| Crystal | Symmetry | System | Method | Volume [Å^3/atom] | observed |
|---|---|---|---|---|---|
| cubic intermetallic AuPdGa2 | Fm-3m | - | GGA-PBE | 16.2 | - |
| beta-AlNi | - | +0.75% (111) biaxial strain | EAM (force field) | 11.5 | unstrained AlNi (Pm-3m): volume = 11.96 Å³/atom (diffraction) |
| rhombohedral ordered GaAs0.8Sb0.2 | R3m | - | vdW-DF-C09 | 24.6 | - |
| sudburyite (PdSb) | - | - | GGA-PBE | 21.5 | volume = 20.10 Å³/atom (diffraction) |
| tetragonal FeSi2 (iron silicide) | P4/mmm | - | GGA-PBE | 12.6 | volume = 12.47 Å³/atom (diffraction) |
| monoclinic ordered PbSi0.5Ge1.5 | Cm | +1.2% axial strain in the [001] direction | PET-OMat-S (machine-learned potential) | 29.4 | - |
| trigonal ordered Cd0.5Hg0.5S0.5Te0.5 | P3m1 | - | SevenNet-l3i5 (machine-learned potential) | 31.5 | - |
| CaO (calcium oxide) | - | 4 GPa | PW91 | 13.6 | CaO (Fm-3m) at ambient pressure: volume = 13.91 Å³/atom (diffraction) |